Q: What does r2SCAN give for LaAg3S3 (R-3)?
A: The density is 5.78 g/cm³, the energy above competing phases is 37 meV/atom and the cohesive energy is 4.02 eV/atom.

Q: What does r2SCAN+D4 give for Bi2SbTe3(0001) surface (P-3m1)?
A: The work function is 4.46 eV.

Q: What does r2SCAN give for a (010) slab of SrLaO2(O2) (Cm)?
A: The surface energy is 0.75 J/m².

Task: estimate the r2SCAN+rVV10 result for AgHg2BS4 (Pmn21).
Answer: density 6.57 g/cm³, energy above competing phases 22 meV/atom and cohesive energy 3.19 eV/atom

Task: estimate the r2SCAN result for GaAl2N3 (Cmc21).
Answer: lattice thermal conductivity along a at 300 K by the Boltzmann equation in r2SCAN 101.74 W/(m K), lattice thermal conductivity along b at 300 K by the Boltzmann equation in r2SCAN 106.97 W/(m K), lattice thermal conductivity along c at 300 K by the Boltzmann equation in r2SCAN 117.89 W/(m K), free path beyond which half of the heat is carried at 300 K by the Boltzmann equation in r2SCAN 623.3 nm, mean lattice thermal conductivity with one isotope of each element at 300 K by the Boltzmann equation in r2SCAN 112.88 W/(m K) and share of the heat-carrying phonons' scattering that is by four-phonon collisions at 300 K by the Boltzmann equation in r2SCAN 1.7 %

Q: What does HSE06 give for PdTe2 (P-3m1)?
A: The calculated band gap is 0.00 eV.
Experimentally, it has a band gap of 0 eV (a metal, no gap).

Q: What does r2SCAN give for Y3GaN(210) surface (Pm-3m)?
A: The surface energy is 1.46 J/m².

Q: What does r2SCAN, with independent particles give for TaCuAl (Amm2)?
A: The film's extinction coefficient k at 365 nm is 2.29 and the film's refractive index n at 365 nm is 2.45.

Task: estimate the r2SCAN result for Mo5GaC2(011) surface (Immm).
Answer: work function 4.12 eV

Task: estimate the r2SCAN result for Sc6Se5 (R3m).
Answer: bulk modulus 80 GPa

Q: What does Boltzmann equation in r2SCAN, with Si's mass set to 72.6 give for BeCdSi2As4 (I-4) (temperature: 300, mass of: Si, mass: 72.6)?
A: The mean lattice thermal conductivity at 300 K by the Boltzmann equation in r2SCAN, with one element's mass changed is 16.95 W/(m K), the lattice thermal conductivity in its best direction at 300 K by the Boltzmann equation in r2SCAN, with one element's mass changed is 18.04 W/(m K), the lattice thermal conductivity in its worst direction at 300 K by the Boltzmann equation in r2SCAN, with one element's mass changed is 14.78 W/(m K), the ratio of the best direction's lattice thermal conductivity to the worst's at 300 K by the Boltzmann equation in r2SCAN, with one element's mass changed is 1.22, the mean lattice thermal conductivity with one isotope of each element at 300 K by the Boltzmann equation in r2SCAN, with one element's mass changed is 17.44 W/(m K) and the mean width of the phonons, as a share of their frequency, at 300 K by the Boltzmann equation in r2SCAN, with one element's mass changed is 0.49 %.

Q: What does DD-r2SCANH with spin-orbit coupling give for ordered Ba0.5Sr0.5Hf0.5Zr0.5O3 (F-43m)?
A: The calculated band gap is 5.98 eV.

Task: estimate the r2SCAN, with independent particles result for W2Fe3P (P63/mmc).
Answer: film's extinction coefficient k at 365 nm 2.84 and film's refractive index n at 365 nm 3.19

Q: What does linear response in r2SCAN give for MgTi4N5 (I4/m)?
A: The electron-phonon coupling λ in r2SCAN is 0.49.

Task: estimate the Meep, on PBEsol result for gamma-TiCu (P4/nmm) (gap: HSE06, wavelength: 248, period: 100, width: 30, height: 150).
Answer: wire-grid extinction ratio at 248 nm 29.1 dB and wire-grid transmittance at 248 nm 49 %

Q: What does DD-RSH-CAM with spin-orbit coupling give for cubic strontium stannate?
A: The calculated band gap is 4.57 eV.
In the lab, SrSnO3 (Pnma) shows a band gap of 4.16 eV.

Q: What does r2SCAN give for Zr3W3N (Fd-3m)?
A: The shear modulus is 89 GPa and the Young's modulus is 234 GPa.

Task: estimate the AMSET (on r2SCAN's bands) result for Mg2CdSe3 (Cc).
Answer: mobility of electrons in the photodiode 168.5 cm²/(V s) and mobility of holes in the photodiode 12.1 cm²/(V s)

Task: estimate the r2SCAN+rVV10 result for Na4PbBi3 (Pmma).
Answer: bulk modulus 31 GPa

Task: estimate the r2SCAN, for the best-conducting or the mean polarisation result for MoIr2 (Immm).
Answer: energy of the lowest plasmon for the best-conducting or the mean polarisation 13.38 eV

Q: What does r2SCAN's bands fitted to HSE06's (with spin-orbit coupling) give for Zn3BeTe4 (P-43m)?
A: The band gap of the bands used, in HSE06 with spin-orbit coupling is 2.47 eV.

Task: estimate the HSE06 result for GdSbTe3 (R3m).
Answer: calculated band gap 1.10 eV

Q: What does Boltzmann equation in r2SCAN+rVV10 give for CdGa4As4S (R3m)?
A: The share of the lattice thermal conductivity that is tunnelling between modes at 300 K by the Boltzmann equation in r2SCAN is 1.00 %, the ratio of the best direction's lattice thermal conductivity to the worst's at 300 K by the Boltzmann equation in r2SCAN is 2.04, the lattice thermal conductivity in its worst direction at 300 K by the Boltzmann equation in r2SCAN is 9.05 W/(m K), the mean width of the phonons, as a share of their frequency, at 300 K by the Boltzmann equation in r2SCAN is 0.70 % and the mean lattice thermal conductivity in r2SCAN with dispersion forces at 300 K is 15.32 W/(m K).

Task: estimate the r2SCAN result for NaBaY(BO3)2 (R-3).
Answer: bulk modulus 72 GPa